[DFT-LDA] Sn3C2Ge in P3m1: cell volume per atom = 18.6 Å³ per atom
[GGA-PBEsol] α-cristobalite silicon(IV) oxide: calculated smallest direct gap = 5.551 eV [observed: SiO2 (P42/mnm): optical gap = 8.75 eV (single crystal, 290 K, optical absorption threshold)]